Simulation summary

Formula; Space group; Case; Method; Remark; Atomic volume [Å³/atom]; experiment
triclinic Lu3CuO6; No. 2; +3% uniaxial strain along [010]; PBEsol; -; 12; -
rhombohedral Mg2Cd2S3Te; No. 160; -; MACE-MPA-0+D3(BJ) (machine-learned potential); -; 26; -
NiAs-type niobium monosulfide; -; -0.75% uniaxial strain along [11-20]; PBEsol; -; 15; unstrained NbS (P63/mmc): volume = 15.42 Å³/atom (diffraction)
tetragonal MgRh4ZnGa2; No. 123; P4/mmm order with 67% unlike pairs; PET-OMat-S (machine-learned potential); -; 14; -
orthorhombic C4H6N2Te2Ge; No. 59; at 4 GPa; rVV10; -; 13; -
hexagonal BaSrO2; No. 187; -2% uniaxial strain along [11-20]; PBEsol; -; 18; -
tetragonal zirconium silicon sulfide (ZrSiS); No. 129; -2% biaxial strain in the (110) plane; r²SCAN; -; 17; unstrained ZrSiS (P4/nmm): volume = 16.95 Å³/atom (diffraction)
tetragonal germanium ditelluride (GeTe2); No. 122; -; PET-MAD-S 1.6 (machine-learned potential); doubtful: it relaxed to a cell whose proportions differ from the given one's by over 8%; 35; -